First-principles data

crystal; space group; system; functional; remark; result; lab value
Al3NSb2; P3m1; -1.2% biaxial strain in the (0001) plane; PBEsol+D3(BJ); -; density of states at the Fermi level 0.261 states/eV per atom; -
MoW3S6Se2; Cm; +0.8% uniaxial strain along [001]; PBE+D3(BJ); -; volume 18 Å³ per atom; -
La3AlO6; Cm; -; PBEsol; doubtful; hole mass (harmonic mean over directions) 1.929 m_e; -
Pt3Fe2Ni5; P4/mmm; -; PBE; -; "density 12.99 g/cm³; mean distance to the nearest neighbour 2.514 Å; lattice constant a 3.033 Å; mean distance from the Pt site to its 14 nearest neighbours 2.753 Å"; -
antifluorite Li2Te; Fm-3m; +0.75% uniaxial strain along [001]; PBE; -; "density 3.386 g/cm³; mean distance to the nearest neighbour 2.825 Å; shortest distance from Li to its first shell of neighbours 2.825 Å; longest distance from Li to its first shell of neighbours 2.825 Å; mean transverse strain -0.186 %"; unstrained Li2Te (fluorite, Fm-3m): density 3.39 g/cm³ (X-ray)
GaAlO3; R3m; -; TPSS; doubtful; density of states within about 0.2 eV of the Fermi level 0.057 states/eV per atom; -
Hf2Ta3WC6; C2; +1% uniaxial strain along [100]; PBE; -; "density of states within about 0.4 eV of the Fermi level 0.304 states/eV per atom; energy relative to the unstrained cell 1.526 meV/atom; uniaxial stress, positive in tension 4.626 GPa"; -
2H-WSe2; -; -; rev-vdW-DF2; -; calculated band gap 0.9 eV; band gap 1.2 eV (2H, bulk, indirect)
Zr3Se2S4; P-1; -; TASK; -; hole mass (harmonic mean over directions) 0.836 m_e; -
In3P2As; Imm2; -; PBE; -; longest distance from P to its first shell of neighbours 2.592 Å; -
sphalerite-type CdSe; -; -; MACE-MPA-0 (machine-learned potential); -; volume 30 Å³ per atom; CdSe (P63mc): volume 28.05 Å³/atom (diffraction)
cubic BaSnO3; Pm-3m; -1.2% biaxial strain in the (110) plane; rigid-ion Morse (force field); -; "energy relative to the unstrained cell 4.044 meV/atom; mean in-plane stress, positive in tension -3.917 GPa"; -
ordered Hf0.375Zr0.625N; P-6m2; P-6m2 order with 12% unlike pairs; LDA; -; formation energy -2.2 eV per atom; -
Li3SbNi2O6; C2/c; -; PBE; -; "density 4.997 g/cm³; mean distance to the nearest neighbour 2.008 Å; lattice constant a 9.979 Å; lattice constant b 9.077 Å; lattice constant c 5.264 Å; β of the conventional cell 97.11 °"; -
ordered W0.5Mo0.5O3; P4/n; +0.5% biaxial strain in the (001) plane; SevenNet-l3i5 (machine-learned potential); -; "energy relative to the unstrained cell 0.205 meV/atom; mean in-plane stress, positive in tension 0.511 GPa"; -
K3TaNb2O9; Cmmm; +1.6% biaxial strain in the (001) plane, other dimensions held; MACE-MPA-0 (machine-learned potential); -; "energy relative to the unstrained cell 8.484 meV/atom; mean in-plane stress, positive in tension 6.153 GPa"; -
CaMnO2; C2/m; -2.4% biaxial strain in the (001) plane, other dimensions held; PBE; doubtful; electron effective mass 1.06 electron masses; -
LiFe6Ga4; R-3m; -; MACE-MPA-0 (machine-learned potential); -; "elastic constant C44 37.77 GPa; Poisson's ratio (Hill average) 0.306; longitudinal speed of sound in a polycrystal 5.051 km/s; transverse speed of sound in a polycrystal 2.668 km/s; elastic Debye temperature 374.1 K"; -
MnO2; P4_2nm; -; PET-OMat-S (machine-learned potential); -; volume 10 Å³ per atom; MnO2 (P42/mnm): volume 9.21 Å³/atom (diffraction)
CaMnAsBr; Pmm2; -; MACE-MPA-0 (machine-learned potential); not the ground state; formation energy -0.8 eV per atom; -
Nb8Al2C3N3; P-3m1; +1.5% uniaxial strain along [0001]; MACE-MPA-0 (machine-learned potential); -; "energy relative to the unstrained cell 1.815 meV/atom; uniaxial stress, positive in tension 2.958 GPa"; -
low cristobalite (SiO2); -; -; LDA; -; volume 12 Å³ per atom; volume 14.40 Å³/atom (338 K, diffraction)
ScCo6AsP3; P-6m2; -; MACE-MPA-0 (machine-learned potential); -; bulk modulus 197 GPa; -
ordered Sn0.1Si0.4Ge0.5; I-4m2; +1% uniaxial strain along [110], other dimensions held; GFN1-xTB (tight binding); -; "energy relative to the unstrained cell 0.805 meV/atom; uniaxial stress, positive in tension 1.075 GPa"; -
Zr2Cd; I4/mmm; -; PBEsol; -; "density 7.640 g/cm³; mean distance to the nearest neighbour 3.034 Å; lattice constant a 3.034 Å; lattice constant c 13.93 Å; mean distance from the Cd site to its 12 nearest neighbours 3.130 Å"; -
Ca3Cr4Ga4; I-43m; -; PBE; -; magnetic moment 0.0 μB per atom; -
RuTiV2O8; Cm; -; PBEsol; -; volume 11 Å³ per atom; -
MoVS4; P-6m2; -2.4% biaxial strain in the (0001) plane; optB88-vdW; -; "density of states within about 0.2 eV of the Fermi level 0.377 states/eV per atom; spin polarisation near the Fermi level -20.44 %; largest spin moment on one atom 0.538 μB"; -
Pb2ZrTiO6; Cm; -; mBJ; -; hole mass (harmonic mean over directions) 0.671 m_e; -
B2NP; P-4m2; -; WC; -; calculated band gap 0.3 eV; -
Ca3RuMnO7; I4mm; -; PBE+U; -; formation energy -2.5 eV per atom; -
BiSbSe2Te; R3m; -; PBE+D3(BJ); -; "elastic constant C13 26.32 GPa; elastic constant C33 47.80 GPa; elastic constant C44 33.16 GPa; Poisson's ratio (Hill average) 0.243"; -